DFT results

WSSe, isolated sheet, isotropic in-plane strain of -0.75% | DFT (PBE) | lowest optical phonon at the zone centre (negative if imaginary) 189.6 cm⁻¹
wurtzite AlP in P63mc, -1% biaxial strain in the (0001) plane | DFT (PBEsol) | static permittivity 11; vs lab value: unstrained AlP (zincblende, F-43m): static permittivity 9.8 (298 K)
2H-WSe₂, at 6 GPa | PET-OMAD-S+D3(BJ) (machine-learned potential) (remark: without LO-TO splitting) | top optical phonon 325 cm-1; vs lab value: WSe2 (P63/mmc) at ambient pressure: highest zone-centre phonon 310 cm⁻¹ (resonant Raman scattering)
Fe₃NiB₂ in Cmcm, #63 | rSCAN | density of states within about 0.4 eV of the Fermi level 0.492 states/eV per atom | spin polarisation near the Fermi level -38.31 % | largest spin moment on one atom 2.550 μB
In₃AlGaN₂As₃ in Cm, #8 | DFT (PBE) | volume 21 Å³/atom
Ta in Fm-3m, #225 | BLYP | density of states within about 0.2 eV of the Fermi level 1.256 states/eV per atom | mean Fermi velocity 5.563 10⁵ m/s
IrCo₃ in P-6m2, #187, +1% isotropic strain within the (0001) plane | revTPSS | net moment 1.4 μB/atom
In₄Ga₄SSe₇ in Pm, #6, -1.2% [010] uniaxial strain | r²SCAN+D3(BJ) | volume 26 Å³/atom
delta′-Ti₂N in I4₁/amd, #141 | DFT (PBE) | lattice constant a 4.148 Å | lattice constant c 8.873 Å | density 4.773 g/cm³ | mean distance to the nearest neighbour 2.052 Å | shortest distance from N to its first shell of neighbours 2.052 Å | longest distance from N to its first shell of neighbours 2.081 Å; vs lab value: a = 4.14, c = 8.805 Å (δ', 298 K, nominal composition, outside single-phase range); Ti2N (P42/mnm): density 4.913 g/cm³ (X-ray density)
ilmenite-type CdTiO₃ | DFT-LDA | volume 11 Å³/atom; vs lab value: volume 11.85 Å³/atom (diffraction)
chalcopyrite CuGaSe₂ | DFT (PBE) | lowest optical phonon at the zone centre (negative if imaginary) 62.55 cm⁻¹
bct Sn in I4/mmm, #139 | r2SCAN meta-GGA | density of states within about 0.2 eV of the Fermi level 0.504 states/eV per atom | mean Fermi velocity 16.47 10⁵ m/s
WTi₂VS₈ in Cmm2, #35, +1.2% isotropic strain within the (001) plane | DFT-LDA | volume 18 Å³/atom
AuGaSeTe in P3m1, #156, at 2 GPa | MACE-MPA-0 (machine-learned potential) | volume 28 Å³/atom
IrCo₄Ni₂ in Cm, #8, strained +3.6% in shear between [100] and [010] | DFT-LDA | calculated band gap 0.0 eV
monoclinic Cu₂SnS₃, +1.6% isotropic strain within the (100) plane | r2SCAN meta-GGA | volume 20 Å³/atom; vs lab value: unstrained Cu2SnS3 (Cc): volume 20.11 Å³/atom (diffraction)
PdPtNi₆ in Pmm2, #25, spin-restricted | DFT-LDA | density of states within about 0.2 eV of the Fermi level 2.854 states/eV per atom
HfV₂H₄ in I4₁/a, #88, (001) plane strained biaxially by -1.5%, remaining dimensions unchanged | r2SCAN meta-GGA | density of states within about 0.4 eV of the Fermi level 0.421 states/eV per atom | energy relative to the unstrained cell 5.118 meV/atom | mean in-plane stress, positive in tension -6.526 GPa
anatase TiO₂ in I4₁/amd, #141 | optB86b-vdW | volume 11 Å³/atom; vs lab value: volume 11.36 Å³/atom (diffraction)
TaMn₂ in P6₃/mmc, #194, -1.6% isotropic strain within the (0001) plane | CHGNet 0.3.0 (machine-learned potential) | energy relative to the unstrained cell 2.834 meV/atom | mean in-plane stress, positive in tension -2.437 GPa
beta-Si₃N₄ in P6₃/m, #176, -1% isotropic strain within the (0001) plane | GFN1-xTB (tight binding) | mean electron mass 1.30 m_e; vs lab value: Si3N4 (amorphous): electron mass 0.5 m_e (film, approximate value)
inverse spinel MgGa₂O₄ in Imma, #74, -0.8% [010] uniaxial strain | DFT (PBE) | mean electron mass 0.25 m_e
ZrVSiGe in Pmm2, #25, -1.2% isotropic strain within the (001) plane | DFT (PBEsol) | density of states within about 0.2 eV of the Fermi level 0.862 states/eV per atom | energy relative to the unstrained cell 3.323 meV/atom | mean in-plane stress, positive in tension -2.739 GPa
InB₃As₄ in P-43m, #215 | GFN1-xTB (tight binding) (remark: without LO-TO splitting) | top optical phonon 577 cm-1